Volume, by material and method

C6H18MgN4O12S2 (P-1)
- calculated, r²SCAN+rVV10: 9.41 Å³/atom
- measured: 9.91 Å³/atom (298 K, diffraction)

kurgantaite (SrCaB5O9Cl·H2O)
- calculated, r2SCAN: 10.42 Å³/atom
- calculated, HSE06: 10.51 Å³/atom
- measured: 10.34 Å³/atom (diffraction)

C7H8N2O2 (Cc)
- calculated, r²SCAN+rVV10: 8.71 Å³/atom
- calculated, HSE06+D3: 9.124 Å³/atom
- calculated, r²SCAN+D3(BJ): 8.824 Å³/atom
- calculated, rVV10: 8.866 Å³/atom
- measured: 9.56 Å³/atom (150 K, diffraction)

KEuPO4 (Pnma)
- calculated, r2SCAN: 13.99 Å³/atom
- measured: 14.10 Å³/atom (diffraction)

NaUO2(BO3) (Pbcm)
- calculated, r2SCAN: 13.3 Å³/atom
- measured: 13.28 Å³/atom (diffraction)

LiBaCoF6 (P21/c)
- calculated, r²SCAN+U: 13.11 Å³/atom
- measured: 13.24 Å³/atom (diffraction)

AuCu3-type YTl3 (Pm-3m)
- calculated, SevenNet-l3i5 (machine-learned potential): 27.3 Å³/atom
- calculated, PET-OMat-S (machine-learned potential): 27.31 Å³/atom
- calculated, r2SCAN: 26.48 Å³/atom
- calculated, HSE06: 26.55 Å³/atom
- calculated, PBE: 27.29 Å³/atom
- calculated, PBEsol: 25.55 Å³/atom
- calculated, r²SCAN+rVV10: 26.05 Å³/atom
- calculated, LDA: 24.57 Å³/atom
- measured: 25.63 Å³/atom (diffraction)

C3H7FeN2O2S (P-1)
- calculated, rVV10: 10.67 Å³/atom
- calculated, r²SCAN+D3(BJ): 10.58 Å³/atom
- calculated, HSE06+D3: 10.86 Å³/atom
- calculated, r²SCAN+rVV10: 10.25 Å³/atom
- measured: 11.21 Å³/atom (273 K, diffraction)